Calculated properties

Experiment gives Nb2SiTe4 (monoclinic layered, P21/c) a band gap of 0.39 eV (77 K, scanning tunnelling spectroscopy). At the DFT-HSE06 level, Nb2SiTe4 in P-1 shows a calculated band gap of 0.38 eV.